First-principles data

When a Ga atom (in C2H6Ga; bonded to 2 C, and to 4 Mo of the surface) of the adsorbed product of the step GaMe3 → GaMe2* + Me* on uncovered (110) face of molybdenum (surface coverage 0.89 nm⁻²) is calculated with r2SCAN ΔSCF on r2SCAN+rVV10 geometries (remark: its lab check passed, but had no case like this; its calibration, in a metal, may not carry over; the product may have lower forms), the core-level Ga 2p3/2 binding energy (from the Fermi level, calibrated to one measured line) is 1116.05 eV.

When gaseous Co(O2CH) (name: (formato)cobalt) is calculated with binary-encounter-Bethe (BEB) theory on Hartree-Fock orbitals with an ωB97M-V threshold (remark: not checked against measurements; Hartree-Fock's electronic state may differ from DFT's), the peak total electron-impact ionization cross section is 7.25 Å² and the electron energy at the peak of the ionization cross section is 96 eV.

We ran rev-vdW-DF2 on H2O_ads on cobalt (0001) and found that its shortest bond from adsorbate O to surface Co is 2.19 Å and its O-H bond length within the adsorbate is 0.98 Å.

When Ta5N6 [P6_3/mcm] is calculated with r2SCAN+rVV10//rev-vdW-DF2 (remark: not checked against measurements), the harmonic free energy of formation at 200 °C (from solid Ta and N2 gas at 1 bar) is -1.118 eV/atom, the harmonic free energy of formation at 300 °C (from solid Ta and N2 gas at 1 bar) is -1.065 eV/atom and the harmonic free energy of formation at 400 °C (from solid Ta and N2 gas at 1 bar) is -1.013 eV/atom.

We ran r2SCAN-D4//ωB97X-D3(BJ) on the reaction Y(OH)(g) + e⁻ → Y⁺(g) + OH⁻(g) + e⁻ (remark: not checked against measurements; a ground state's spin is unsure) and found that its thermochemical threshold energy at 0 K is 9.83 eV.

When a free-standing HfO2 slab (parent phase: monoclinic P21/c, orientation: (110), cation layers: 8) (2 O removed per 38 Å² of each surface, with 2 F added in place of each) is calculated with r2SCAN+rVV10 (remark: not checked against measurements), the effective coordination number in cation layer 1 (counted from the surface, mean of both faces) is 5.6, the effective coordination number in cation layer 2 (counted from the surface, mean of both faces) is 6.9, the effective coordination number in cation layer 3 (counted from the surface, mean of both faces) is 6.8 and the effective coordination number in cation layer 4 (counted from the surface, mean of both faces) is 6.8.

We ran transition-state theory on rev-vdW-DF2//r2SCAN+rVV10 on the reaction O-H* + MoO2Cl2 → O-MoO2Cl* + HCl at a full inhibitor layer of butyl(dimethylamino)dimethylsilane (bound by SiMe2(nBu)(NMe2) + H* → SiC6H15* + C2H7N; 2.1 per nm²) on amorphous SiO2 with 4.1 OH per nm² (1.45 nm² cell, gas at 10 Pa) (remark: not checked against measurements; one patch of a glass that a learned potential made; the slab has a lower form; with estimated vibrations) and found that its Arrhenius activation energy of the reaction from the adsorbed state (400 °C) is 0.90 eV, its log10 of the rate constant of the reaction from the adsorbed state in s⁻¹ (400 °C) is 5.6, its log10 of the reverse rate constant in s⁻¹ (400 °C) is 10.5 and its log10 of the reaction probability per collision (400 °C) is -8.5.

When the isolated neutral Li–Pt diatomic system (lowest-energy state found, classical scattering from the repulsive branch, as a function of c.m. collision energy) is calculated with scalar-relativistic MP2 (remark: not checked against measurements), the momentum-transfer cross section (at 100 eV) is 2.08 Å², the momentum-transfer cross section (at 300 eV) is 1.15 Å², the momentum-transfer cross section (at 1000 eV) is 0.532 Å² and the momentum-transfer cross section (at 3000 eV) is 0.226 Å².

We ran r2SCAN with HSE06 band edges + a polaron self-interaction correction on indium replacing tantalum (InTa) in LiNbO3-type TaLiO3 (remark: the host's gap is unsure; the carriers probably lie mostly on the host's atoms) and found that its transition level above valence band (+2/-1) is 1.03 eV, its transition level below conduction band (+2/-1) is 4.41 eV, its transition level above valence band (-1/-2) is 1.40 eV and its transition level below conduction band (-1/-2) is 4.03 eV.

When a surface Al atom (bonded to 9 Al, and to O of the adsorbate; 0.2 Å above the adsorbate-free surface's top heavy atom) beside the adsorbed product of the step MoO2Cl2 → MoO2Cl* + Cl* on uncovered (111) face of aluminum (surface coverage 0.91 nm⁻²) is calculated with RPBE ΔSCF on r2SCAN+rVV10 geometries (remark: its lab check passed, but had no case like this; not fully relaxed in its magnetic state; the product may have lower forms), the core-level Al 2p3/2 binding energy (from the Fermi level, calibrated to one measured line) is 72.86 eV and the core-level Al 2p3/2 binding-energy shift (relative to the substrate's own line) is 0.22 eV.

We ran HSE06 on r2SCAN geometries on an O atom (bonded to 3 Ga; to 4 Ga without the defect; 2.40 Å from the defect) at an O vacancy holding two H (charge +2; as one H on metal and a hydroxyl; the missing O was bonded to 2 Ga and 2 Zn; nearest metals Ga at 1.8 Å, Zn at 2.2 Å, Ga at 2.3 Å, Zn at 2.5 Å and Ga at 3.2 Å) in Ga-Zn-O in the amorphous phase (Ga:Zn at. ratio 5:1) (remark: such values missed their lab check; a learned potential made the glass) and found that its quadrupole coupling C_Q of ¹⁷O is 5.60 MHz.

When fluorine interstitial defect in a-In-Zn-O, In/Zn = 1/1 (charge -1, as a fluoride ion, with F bonded to Zn at 2.07 Å, In at 2.27 Å, Zn at 2.50 Å) is calculated with r²SCAN (remark: a learned potential made the glass), the highest harmonic wavenumber of the defect's atoms, with the host held is 314 cm-1 and the Bader charge of that F is -0.81 e.

When a Zn atom (neighbours O at 1.92, 1.93, 1.98 and 2.16 Å; nearest metal Ga at 2.86 Å; 5.1 Å from the defect) at an O vacancy (charge +1; the missing O was bonded to 1 Ga and 3 Zn; nearest metals Ga at 1.6 Å, Zn at 2.3 Å, Zn at 2.4 Å, Zn at 2.5 Å and Ga at 3.5 Å) in Ga-Zn-O in the amorphous phase (Ga:Zn at. ratio 1:2) is calculated with r²SCAN (remark: not checked against measurements; a learned potential made the glass; the isotropic part lacks core polarization; this form is never the stable one in HSE06), the isotropic ⁶⁷Zn hyperfine coupling is 9.9 MHz, the principal ⁶⁷Zn hyperfine value (smallest in size) is 8.8 MHz, the principal ⁶⁷Zn hyperfine value (middle in size) is 9.5 MHz and the principal ⁶⁷Zn hyperfine value (largest in size) is 11.4 MHz.

We ran r2SCAN ΔSCF on r2SCAN+rVV10 geometries on a surface Cu atom (bonded to 9 Cu, and to Cl of the adsorbate; level with the adsorbate-free surface's top heavy atom; one of 6 alike) beside reacted SO2Cl2 (split into O2S (on Cu) and 2 × Cl (on Cu)) on uncovered (111) face of copper (surface coverage 1.14 nm⁻²) (remark: its lab check passed, but had no case like this; other products may be lower) and found that its core-level Cu 2p3/2 binding energy (from the Fermi level, calibrated to one measured line) is 932.58 eV, its core-level Cu 2p3/2 binding-energy shift (relative to the substrate's own line) is -0.23 eV, its initial-state part of the Cu 2p3/2 shift (relative to the substrate's own line) is -0.37 eV and its final-state (screening) part of the Cu 2p3/2 shift (relative to the substrate's own line) is 0.14 eV.

When an In atom (bonded to 4 O; 2.72 Å from the defect) at interstitial H (charge -1; as a hydroxyl; nearest metals In at 2.6 Å, Zn at 2.7 Å, In at 2.7 Å, Ga at 3.0 Å and Ga at 3.1 Å) in amorphous InGaZnO4 of low density (4.75 g/cm³) is calculated with LAK on r2SCAN geometries (remark: such values missed their lab check, which had only other elements; a learned potential made the glass; metals trap two of the electrons, and in HSE06 such forms are almost never as stable as charge +1; the sign means little, as η is near 1), the quadrupole coupling C_Q of ¹¹⁵In is -108 MHz.

We ran transition-state theory on rev-vdW-DF2//r2SCAN+rVV10 on (cyclopentadienyl)tris(dimethylamido)hafnium adsorbed on a full inhibitor layer of 2,2,6,6-tetramethyl-3,5-heptanedione (enol) (bound by Hthd → C11H19O2* + ½ H2; 1.9 per nm²), less one molecule per cell, on bare Ru(0001) (1.57 nm² cell) (remark: not checked against measurements; with estimated vibrations) and found that its Arrhenius activation energy of molecular desorption (250 °C) is 1.96 eV, its log10 of the rate constant of molecular desorption in s⁻¹ (150 °C) is 0.5, its log10 of the rate constant of molecular desorption in s⁻¹ (250 °C) is 5.0 and its log10 of the rate constant of molecular desorption in s⁻¹ (350 °C) is 8.0.

We ran RPBE//rev-vdW-DF2 on CHOH(a) → HCO(a) + H(a) on the Si-terminated (111) face of NiSi2 and found that its activation barrier from the adsorbed reactant is 0.40 eV.

We ran RPBE on AuCu3-type Sn3Y [Pm-3m] and found that its lattice constant a is 4.771 Å. Experiment gives Sn3Y (Pm-3m) a = 4.667 Å (experimental value quoted from Kawashima et al.).

When a cobalt interstitial defect (Co_i) in GaN (charge +2, spin 3/2, about C3v symmetry, nucleus: Ga with 4 N at 1.90 to 2.02 Å and 1 Co at 2.58 Å, 2.58 Å from the atom with the most spin, mean of 3 alike) is calculated with HSE (remark: the sign means little, as η is near 1), the quadrupole coupling eQVzz/h of ⁶⁹Ga is -27.5 MHz and the field-gradient asymmetry η is 0.99.

We ran PBEsol on r2SCAN geometries on indium interstitial in amorphous Al2O3 (net charge +1, Fermi energy at midgap, cell average over ground-state sites) (remark: not checked against measurements; a learned potential made the glass) and found that its solution energy (against bulk In) is 1.13 eV and its solution energy (against a free In atom) is -1.59 eV.

When solid Ru(C14H20Si2) (C14H20Si2 has SMILES C[Si](C)(c1ccc[cH-]1)[Si](C)(C)[c-]1cccc1) (molecular solid, space group: P21/c, formula units per primitive cell: 4, packing: hypothetical, from the Os analog) is calculated with rev-vdW-DF2, the density is 1.608 g/cm³ and the lattice constant along the unique axis is 8.371 Å.

When a single Cu adatom on one layer of pseudomorphic Ir on Rh(111) is calculated with RPBE (remark: not checked against measurements; the added element's arrangement is assumed), the hopping diffusion barrier in the easiest direction is 0.132 eV.

We ran r2SCAN+rVV10 on wurtzite-type AlN with calcium substituted on 8.33% and hafnium on 8.33% of the cation sites ((0001) film, equibiaxial strain +1%, one SQS realization, cell contents Al40Ca4Hf4N48) and found that its density is 4.008 g/cm³, its effective polar phonon frequency (perpendicular to c) is 605 cm-1 and its effective polar phonon frequency (along c) is 528 cm-1.

When the gas-phase reaction ZrCpF3 → ZrCpF2 + F is calculated with a collision-limit estimate on CCSD(T)//PBE0-D3(BJ) (remark: not checked against measurements), the log10 of an upper bound on the high-pressure rate constant in s⁻¹ (200 °C) is -50.4, the log10 of an upper bound on the high-pressure rate constant in s⁻¹ (300 °C) is -38.5 and the log10 of an upper bound on the high-pressure rate constant in s⁻¹ (400 °C) is -30.1.

We ran r²SCAN on H interstitial in amorphous In-Ga-Zn-O (In:Ga:Zn = 1:4:1) (charge state q = -1, hydroxyl with r(O–Ga) = 1.91, 1.95 Å and r(H···O) = 1.98 Å to the next O) (remark: a learned potential made the glass; this method's wavenumbers just missed their lab check) and found that its harmonic O-H stretch wavenumber is 3466 cm-1, its O-H bond length is 0.980 Å and its Bader charge of H is 0.63 e.

We ran r2SCAN ΔSCF on r2SCAN+rVV10 geometries on a Ti atom (in Cl2Ti; bonded to 2 Cl, and to 2 O of the surface) of the adsorbed product of the step O-H* + O-TiCl3* → (O)2TiCl2* + HCl (earlier: TiCl4 binds at O-H and loses Cl as HCl) on anatase TiO2(001) hydroxylated to 4.7 terminal OH groups/nm² (surface coverage 0.78 nm⁻²) (remark: its lab check passed, but had no case like this; the real surface's full reconstruction is left out; its calibration, in a metal, may not carry over; the product may have lower forms; less sure for a transition metal in a compound) and found that its core-level Ti 2p3/2 binding energy (from the vacuum level of the adsorbate-free surface, calibrated to one measured line) is 463.13 eV.

We ran PBEsol on HSE06 geometries on copper replacing zinc complexed with nitrogen replacing oxygen (CuZn–NO) in ZnO (charge +2, spin 1, about Cs symmetry, nucleus: O with 4 Zn at 1.92 to 2.02 Å, 3.93 Å from the atom with the most spin) (remark: rough, as it's sensitive to the k-mesh) and found that its isotropic ¹⁷O hyperfine coupling a is -5.61 MHz and its axial ¹⁷O hyperfine coupling b (A∥ = a + 2b) is -0.27 MHz.

When extra O atom at an interstitial site near the amorphous Al2O3/amorphous InGa3Zn2O8 interface (amorphous Al2O3 layer, 2.9 Å away from interface 2, bonded to 4 aluminum atom(s) when the charge is +2 and 3 when it is -2) is calculated with HSE (remark: one site in one model; a metastable level; the glass itself may hold the carrier; this method missed its lab check; includes rebonding), the vertical level above valence band of amorphous InGa3Zn2O8 (charge +1 to 0) is 3.15 eV, the relaxation energy after the vertical transition (charge +1 to 0) is 2.67 eV and the mass-weighted displacement ΔQ between the charge states (+1/0) is 9.2 amu^½ Å.

We ran GGA-PBEsol on the band of the Si-N stretch of NH2 bonded to Si (mixed with the motion of the slab's own bonds; one mode per cell) at the reacting site after the step N-H* + MoO2Cl2 → N-MoO2Cl* + HCl on Si(100)-(2×1), with one NH2 and one H on each dimer, and every NH2 on the same side of the row (1.2 nm² cell) (remark: the product may have lower forms) and found that its harmonic wavenumber is 755 cm-1.

We ran optB88-vdW//r2SCAN+rVV10 on the reaction N-H* + MoO2(acac)2 → N-MoO(OH)(acac)2* (MoO2(acac)2 = bis(acetylacetonato)dioxomolybdenum) on AlN(0001) surface terminated by NH2 on three quarters of the top Al and by NH3 on the remaining quarter (1.00 nm² periodic slab model) (remark: not checked against measurements; other bonds change too; the polar slab has an unscreened field) and found that its reaction energy (from the separated reactants to the adsorbed products, with the surface annealed) is -0.81 eV.

We ran GGA-PBEsol on ZrO2 (monoclinic, P21/c) (in-plane cell vectors of the polar phase's (011) plane scaled by +1% biaxial strain, own orientation of lowest energy) (remark: not checked against measurements) and found that its theoretical band gap is 3.75 eV.

We ran scalar-relativistic ωB97M-V on an isolated pair of neutral Sb and Au atoms (lowest electronic state found, relative to the separate atoms) (remark: not checked against measurements) and found that its interaction energy (0.4 Å apart) is 8692.1 eV, its interaction energy (0.45 Å apart) is 6062.8 eV, its interaction energy (0.5 Å apart) is 4380.5 eV, its interaction energy (0.6 Å apart) is 2455.4 eV, its interaction energy (0.7 Å apart) is 1419.7 eV and its interaction energy (0.8 Å apart) is 844.2 eV.